First-principles data

* ScNbO4 (scandium niobate) in C2/m: r²SCAN magnetic moment 0.00 Bohr magnetons per atom
* L12 CoPt3: r²SCAN (remark: the magnetic order is undecided) magnetic moment 0.00 Bohr magnetons per atom [lab value: saturation moment per atom = 0.7 μB]
* Ca4Sb2Te in I-42d: r²SCAN magnetic moment 0.00 Bohr magnetons per atom
* Be2PbSiAs4 in I-4: r²SCAN magnetic moment 0.00 Bohr magnetons per atom
* Sb2Si3O9 in P63/m: HSE06+D3 magnetic moment 0.00 Bohr magnetons per atom
* Ca3InO in Pm-3m: r²SCAN (remark: the magnetic order is undecided) magnetic moment 0.06 Bohr magnetons per atom
* half-Heusler MgNiSb: r²SCAN magnetic moment 0.00 Bohr magnetons per atom
* Pb3Ti2O7 in Imm2: r²SCAN magnetic moment 0.00 Bohr magnetons per atom